NaW2O6 [P4/m] | r2SCAN+U | E_form -2.2 eV/atom
rhombohedral Fe8Sb [R-3, #148] | r2SCAN | energy difference ΔE = E(AFM) − E(FM) with both states in the same structure 266.3 meV per magnetic atom | change in the magnetic energy difference (antiparallel minus parallel) per 1% volume increase 0.95 meV per magnetic atom | excess volume ΔV/V of the FM configuration over the antiparallel configuration 0.69 % | ratio of local moment magnitudes in the ferromagnetic state to those in the antiferromagnetic state 1.07
LuTaO4 [I41/a] | G0W0 with spin-orbit coupling | calculated VBM–CBM gap 6.5 eV
hexagonal LiBaP [P63/mmc, #194] | r2SCAN+rVV10 | ρ 3.82 g/cm³ | decomposition energy ΔEd (compound minus competing phases) -41 meV atom⁻¹ | cohesive energy per atom 3.58 eV/atom
tetragonal NaMn2CuP2 [P4/nmm, #129] | r2SCAN | ρ 4.31 g/cm³ | decomposition energy ΔEd (compound minus competing phases) 15 meV atom⁻¹ | cohesive energy per atom 3.56 eV/atom
rhombohedral BaPbZr2O6 [R3, #146] | PBE | incompressibility 107 GPa
orthorhombic LuCrB4 [Cmmm, #65] | r2SCAN | volume per atom 9 Å³ per atom
orthorhombic NpCoC2 [Amm2, #38] | r2SCAN | ρ 10.72 g/cm³ | decomposition energy ΔEd (compound minus competing phases) -33 meV atom⁻¹ | cohesive energy per atom 6.30 eV/atom | DOS at EF 0.40 per eV per atom
cubic TbPdCu4 [F-43m, #216] | PBE | ρ 9.67 g/cm³ | decomposition energy ΔEd (compound minus competing phases) -31 meV atom⁻¹ | DOS at EF 0.66 per eV per atom
Cs2MnPdF6 [Fm-3m] | r2SCAN+U | calculated minimum direct band gap 1.72 eV
monoclinic Na6Fe4O9 [C2, #5] | r2SCAN | calculated minimum direct band gap 2.22 eV
rhombohedral ScAlN2 [R-3m, #166] | r2SCAN+rVV10 | ρ 4.25 g/cm³ | decomposition energy ΔEd (compound minus competing phases) 170 meV atom⁻¹ | cohesive energy per atom 6.18 eV/atom
orthorhombic Li6Zn5O8 [F222, #22] | HSE06 | calculated minimum direct band gap 3.70 eV
orthorhombic Ca2MgP2 [Pmc21, #26] | r2SCAN | E_form -1.1 eV/atom
rhombohedral PrInTe2 [R-3m, #166] | PBE | E_form -1.0 eV/atom
orthorhombic NaAlF4 [Cmcm, #63] | HSE06 | volume per atom 12 Å³ per atom; vs experiment: volume = 11.84 Å³/atom (diffraction)
tetragonal KPmF4 [P4/mmm, #123] | HSE06 (remark: 4f levels left out) | calculated VBM–CBM gap 8.9 eV
Ti3Bi [Pm-3n] | r2SCAN | calculated VBM–CBM gap 0.0 eV; vs experiment: Ti3Bi (phase not stated): band gap = 0 eV (a metal, no gap)
monoclinic CsGaTe2 [C2/c, #15] | r2SCAN+rVV10 | E_form -0.9 eV/atom
rhombohedral Rb2La4O7 [R3m, #160] | r2SCAN | volume per atom 19 Å³ per atom
Heusler Ni2ZrIn | r2SCAN | E_form -0.4 eV/atom
cubic RbNbO3 | r2SCAN | volume per atom 13 Å³ per atom; vs experiment: RbNbO3 (P-1): volume = 17.27 Å³/atom (diffraction)
LiMn2N3 [P3112] | r2SCAN | volume per atom 8 Å³ per atom
tetragonal BaCu2O3 [I41/amd, #141] | r2SCAN+rVV10 | E_form -1.5 eV/atom